Computed values

Compound & Symmetry & Case & measured & Method & Remark & Result \\
\hline
orthorhombic Al₃GaP₄ & Pmm2 & - & - & PBEsol & - & low-frequency dielectric constant 11 \\
trigonal carborundum & P3m1 & -2% biaxial strain parallel to (112̄0) & - & MACE-MPA-0 (machine-learned potential) & - & elastic strain energy 14.29 meV per atom; ⟨σ∥⟩ (tension positive) -11.21 GPa \\
tetragonal BLiSe₂ & I4̄2d & - & - & HSE06 & - & density 4.153 g/cm^3; average nearest-neighbor distance ⟨dNN⟩ 2.184 Å; unit-cell parameter a 5.649 Å; cell parameter along the c axis 8.806 Å; ⟨d⟩ from the Li site to its 4 NNs 2.532 Å \\
cubic AuNb₃ & Pm3̄n & -1.2% biaxial strain parallel to (001) & unstrained AuNb3 (A15, Pm-3n): band gap 0 eV (a metal, no gap) & r2SCAN & - & computed band-gap energy 0.0 eV \\
orthorhombic BrClFH₃Sn & Pnma & - & - & rVV10 & - & E_f -0.4 eV per atom \\
orthorhombic FeGe₂Lu & Cmcm & - & - & r2SCAN & - & E_f -0.3 eV per atom \\
hexagonal FeP₂Ta₆ & P6̄2m & under +1.12% shear between [11̄00] and [112̄0] & - & r2SCAN & - & density of states within about 0.2 eV of the Fermi energy 0.657 states/eV per atom; elastic strain energy 0.634 meV per atom; tangential stress 1.162 GPa \\
trigonal AcFeIO₆ & P312 & - & - & PBEsol & doubtful & reciprocal of the direction-averaged inverse hole effective mass 2.703 m_e \\
Kr & Fm-3m & - & Kr (solid, Fm-3m): band gap 11.6 eV (single crystal) & LDA & - & computed smallest valence-to-conduction band gap at the same k-point 6.846 eV \\
cubic barium hexafluorostannate & Fm3̄m & -0.8% biaxial strain parallel to (111) & - & HSE06 & - & computed smallest valence-to-conduction band gap at the same k-point 8.149 eV; elastic strain energy 0.340 meV per atom; ⟨σ∥⟩ (tension positive) -0.220 GPa \\
trigonal Cl₆CsTaTl & P3m1 & - & - & r²SCAN-L & - & computed band-gap energy 0.0 eV \\
cubic Na₃Te₄V & I4̄3m & - & - & HSE06 & - & volume per atom 31 Å³ per atom \\
YInPt2O7 & Imma & - & - & LDA & - & average electron effective mass 1.99 m_e \\
Ba3NiO4 & R-3c & +0.5% biaxial strain in the (0001) plane & - & PBEsol & - & magnetic moment 0.2 μB/atom \\
B8 magnesium telluride & - & uniaxial strain ε = -0.5% along [11̄00] & unstrained MgTe (phase not stated): band gap 3.49 eV & GLLB-SC & - & computed band-gap energy 2.4 eV \\
triclinic Ag₃Au₄CdIn & P1̄ & P1̄ ordering, 67% unlike pairs & - & HSE06 & doubtful: it includes the strain energy of another functional's geometry & E_f -0.1 eV per atom \\
rhombohedral Al₂HfN₄Zr & R3m & - & - & r2SCAN & - & computed band-gap energy 0.0 eV \\
tetragonal Ge₂Mo₂Nb & P4/mbm & - & - & PBEsol & without LO-TO splitting & highest-frequency Γ mode without LO–TO splitting 297 cm⁻¹ \\
TiNiSi-type CoMnSi & - & uniaxial strain ε = -1% along [010] & unstrained CoMnSi (Pnma): ordered moment 2.6 μB (for Mn, 4.2 K, neutron diffraction) & r2SCAN & - & density of states within about 0.4 eV of the Fermi energy 0.322 states/eV per atom; spin polarization near EF -15.12 %; maximum site-projected spin moment 3.408 μ_B; elastic strain energy 0.908 meV per atom; tension-positive uniaxial stress -2.190 GPa \\
tetragonal Cd₃N₆W₂ & I4/mmm & - & - & vdW-DF-cx & - & density of states within about 0.4 eV of the Fermi energy 0.146 states/eV per atom \\
rhombohedral C₃N₆Y₂ & R3̄c & - & - & PBEsol & - & computed band-gap energy 3.9 eV \\
monoclinic Ca₈Ni₃Pt & Pm & - & - & PBEsol & - & volume per atom 28 Å³ per atom \\
orthorhombic HfNbSi₂TaW & Amm2 & - & - & PBEsol & - & volume per atom 16 Å³ per atom \\
AgSi2Bi2As & Cc & - & - & r2SCAN & - & unit-cell parameter a 7.333 Å; lattice parameter b 13.14 Å; cell parameter along the c axis 7.373 Å; density 6.487 g/cm^3; average nearest-neighbor distance ⟨dNN⟩ 2.532 Å; angle between the a and c axes of the conventional cell 108.7 ° \\
tetragonal AlNb₂Rh₂Sb & I4̄2d & - & - & PET-OMAD-S (machine-learned potential) & - & wavenumber of the lowest-lying optical phonon at the Brillouin zone centre (negative if imaginary) 119.3 cm⁻¹ \\
rhombohedral GaPd₂RhSc₄ & R3̄m & - & - & MACE-MPA-0 (machine-learned potential) & - & wavenumber of the lowest-lying optical phonon at the Brillouin zone centre (negative if imaginary) 66.65 cm⁻¹ \\
tetragonal Cl₁₀KLiSn₄ & I422 & - & - & r2SCAN & - & volume per atom 27 Å³ per atom \\
ZrNiSi3 & P2/m & - & - & PBEsol & - & E_f -0.7 eV per atom \\
monoclinic C₈H₇Cl₄N₂O₂ & P2₁/m & - & - & SCAN+rVV10 & - & density of states within about 0.4 eV of the Fermi energy 0.051 states/eV per atom \\
fluorite-type tin(IV) oxide & Fm3̄m & - & SnO2 (tetragonal, P42/mnm): density 6.9 g/cm³ & HSE06 & - & density 7.755 g/cm^3; average nearest-neighbor distance ⟨dNN⟩ 2.188 Å; unit-cell parameter a 5.054 Å; shortest interatomic distance involving Sn 2.188 Å \\
BaCaTiSe4 & P21/m & - & - & r2SCAN & - & average electron effective mass 1.33 m_e \\
CO2 & Pa-3 & -1.5% uniaxial strain along [110] & - & rev-vdW-DF2 & - & average electron effective mass 0.72 m_e \\